Within DFT-r2SCAN, TaSi₃CGe₃ [R3m] (remark: without LO-TO splitting) is found to have an ω_max(Γ) of 610 cm⁻¹.
Nb₂IrPt₅ intermetallic [I4/mmm] was studied in HSE12s, where its DOS within ~0.2 eV of EF equals 0.737 states/eV per atom.
Ta4Au [I4/m] (-1% biaxial strain in the (110) plane) was studied in HISS, where its computed bandgap energy equals 0.00 eV.
BaPdCuSi (barium palladium copper silicide) [R3m] was studied in DFT-PBEsol, where its elastic stiffness coefficient c13 equals 30.64 GPa, its elastic stiffness coefficient c33 equals 105.6 GPa, its elastic stiffness coefficient c44 equals 12.22 GPa, its unscreened plasma energy averaged over polarisation directions equals 5.059 eV, its in-plane Drude plasma frequency equals 6.050 eV and its ħω_p,c equals 1.890 eV.
Within DFT-r2SCAN, SrCuGe (strontium copper germanide) [P6₃/mmc] is found to have a (ρλ)_c of 104.8 10⁻¹⁶ Ω m².
Within DFT-r2SCAN, CsNa2Au3Br6 [C2/m] (remark: doubtful) is found to have a mh* (harmonic average over directions) of 2.141 m_0.
In the lab, CePt5 (P6/mmm) shows a = 5.365, c = 4.379 Å (diffraction). CePt₅ intermetallic [P6/mmm] was studied in DFT-PBEsol, where its a equals 5.323 Å, its c-axis lattice parameter equals 4.372 Å, its D_calc equals 17.27 g/cc and its mean nearest-neighbour (NN) spacing equals 2.733 Å.
VTa₂NbC₄ (vanadium tantalum niobium carbide) [Pmmm] was studied in DFT-PBEsol, where its computed bandgap energy equals 0.00 eV.
ZrCuSn intermetallic [P6₃mc] ((0001) plane strained biaxially by +1%) was studied in DFT-PBEsol (remark: without LO-TO splitting), where its ω_max(Γ) equals 209 cm⁻¹.
Within DFT-PBEsol, Sr4Zn [I4/m] is found to have a B0 of 15 GPa.
InGaAl₂P₂Sb₂ [P2] was studied in revTPSS, where its mh* (harmonic average over directions) equals 0.204 m_0.
RbC₂N₂Br [C2/m] was studied in G0W0+BSE, where its binding energy of the lowest zero-momentum exciton equals 3.121 eV, its energy of the first bright exciton equals 6.169 eV and its n(589 nm) with excitonic effects equals 1.560.
Within DFT-HSE06, Cd4Zn3S6Se [R3m] (at 4 GPa) is found to have a computed Eg^dir of 1.846 eV.
Within rVV10, CdSnS₂ (cadmium tin sulfide) [P6₃mc] is found to have a mh* (harmonic average over directions) of 1.025 m_0, an isotropic shear modulus μ (Hill approximation) of 9.53 GPa, a polycrystalline Young's modulus (Hill) of 26.35 GPa, an elastic stiffness coefficient c11 of 50.57 GPa and an elastic stiffness coefficient c12 of 34.20 GPa.
Ru₂CuAg intermetallic [Pmmm] was studied in DFT-PBEsol, where its B0 equals 205 GPa.
Within PET-MAD-S 1.6 (machine-learned potential), Y₂ZnIn intermetallic [Amm2] is found to have a volume per atom of 25.8 Å³/atom.